How well do first-principles methods describe (C4H10N2)(C6H6O2) (P-1)?

### Volume
| source | value | notes |
|---|---|---|
| rVV10 | 8.062 Å³/atom | calculated |
| r2SCAN+D3(BJ) | 7.939 Å³/atom | calculated |
| r2SCAN+rVV10 | 7.85 Å³/atom | calculated |
| lab | 8.25 Å³/atom | 150 K, diffraction |